[optB88-vdW] CsCl-type TmCd (Pm-3m): bulk elastic modulus = 65 GPa
[rev-vdW-DF2] TmNi2B2C (I4/mmm): length of lattice vector a = 3.479 Å, cell length c = 10.467 Å; vs expt.: a = 3.494, c = 10.613 Å (diffraction)
[r2SCAN with spin-orbit coupling] ferroelectric LiTaO3, on the r2SCAN structure: calculated E_gap = 4.2 eV; vs expt.: band gap = 4.7 eV
[HSE06, corrected for spin-orbit coupling] chalcopyrite CdSnP2 (I-42d): calculated E_gap = 1.2 eV; vs expt.: band gap = 1.16 eV (chalcopyrite)
[rev-vdW-DF2] bromellite (BeO): V/N = 7 Å^3/atom; vs expt.: volume = 6.90 Å³/atom (diffraction)
[HSEsol] KGaSnSe4 (I222): ΔEf = -0.8 eV atom⁻¹
[vdW-DF2] Cu2MnAl Heusler alloy: V/N = 14 Å^3/atom; vs expt.: volume = 13.17 Å³/atom (diffraction)
[optB88-vdW] ZrS3 (P21/m): V/N = 21 Å^3/atom
[PBE+D3] La3Si2 (P4/mbm): magnetization M = 0.0 μB/atom
[PBE+D3] 1T-TiSe2 (P-3m1) (remark: without LO-TO splitting): highest optical phonon frequency at Γ = 311 cm^-1
[HSE06+D3] BSb (F-43m): V/N = 17 Å^3/atom
[B3LYP] La4FeSb2S10 (Pbcm): V/N = 24 Å^3/atom; vs expt.: volume = 22.43 Å³/atom (293 K, diffraction)
[vdW-DF-cx] tetragonal zircon BiVO4: V/N = 14 Å^3/atom; vs expt.: volume = 14.63 Å³/atom (diffraction)
[B3LYP] cubic perovskite KCoF3: length of lattice vector a = 4.113 Å; vs expt.: a = 4.08 Å (perovskite, cubic perovskite cell)
[PBEsol] Yb2Ni12P7 (P-6): local spin moment on Ni = 0.00 Bohr magnetons
[PBEsol] WOF4 (P-1) (remark: it relaxed far from the starting structure): V/N = 19 Å^3/atom; vs expt.: WOF4 (C2/m): volume = 14.86 Å³/atom (diffraction)
[vdW-DF3-opt2] ScOs2 (P63/mmc): V/N = 16 Å^3/atom
[r2SCAN+D4] AlB2-type ScB2 (P6/mmm): ΔEf = -0.9 eV atom⁻¹; vs expt.: formation enthalpy = -307 kJ/mol, or -1.06 eV/atom (298 K, solute-solvent drop calorimetry)
[LDA] BaTm2ZnO5 (Pnma): length of lattice vector a = 11.975 Å, cell length b = 5.551 Å, cell length c = 6.849 Å; vs expt.: a = 12.255, b = 5.678, c = 7.019 Å (diffraction, on the paper's own axes)
[rVV10] TbB4 (P4/mbm): isotropic shear modulus = 143 GPa, polycrystalline Young's modulus E = 339 GPa, ν (polycrystalline) = 0.185, single-crystal elastic constant C11 = 439 GPa, single-crystal elastic constant C12 = 78.3 GPa, single-crystal elastic constant C13 = 39.4 GPa
[RPBE] NaCeP2Se6 (P21/c): local spin moment on Ce = 1.00 Bohr magnetons
[HSEsol] monoclinic SmPO4: length of lattice vector a = 6.298 Å, cell length b = 6.845 Å, cell length c = 7.976 Å, β angle = 126.02 °; vs expt.: b = 6.888 Å (diffraction, on the paper's own axes)
[r2SCAN+rVV10] L12 NbRh3: single-crystal elastic constant C33 = 445 GPa, single-crystal elastic constant C44 = 201 GPa, single-crystal elastic constant C66 = 201 GPa
[PBE] SiI4 (Pa-3): ΔEf = -0.4 eV atom⁻¹; vs expt.: formation enthalpy = -189.5 kJ/mol (298 K)
[vdW-DF3-opt2] cervantite (SbO2): length of lattice vector a = 5.496 Å, cell length b = 4.860 Å, cell length c = 11.856 Å; vs expt.: a = 5.434, b = 4.809, c = 11.779 Å (diffraction, on the paper's own axes)
[optB86b-vdW] CaZn2N2 (P-3m1): ΔEf = -0.5 eV atom⁻¹
[r²SCAN] L21 Co2FeSi: length of lattice vector a = 5.604 Å; vs expt.: a = 5.647 Å (L2_1 full-Heusler)
[r2SCANh] rock-salt KCl (Fm-3m): length of lattice vector a = 6.291 Å; vs expt.: a = 6.29 Å (298 K)
[revPBE] GaV4S8 (F-43m): V/N = 18 Å^3/atom; vs expt.: volume = 17.34 Å³/atom (diffraction)
[PBEsol] thenardite-type Ag2SO4: V/N = 14 Å^3/atom; vs expt.: volume = 13.40 Å³/atom (diffraction)
[r2SCAN0] δ-CsSnI3: calculated smallest direct gap = 3.65 eV
[HSEsol] CrB-type PrNi: ΔEf = -0.3 eV atom⁻¹; vs expt.: formation enthalpy = -56.2 kJ/mol (by direct synthesis calorimetry)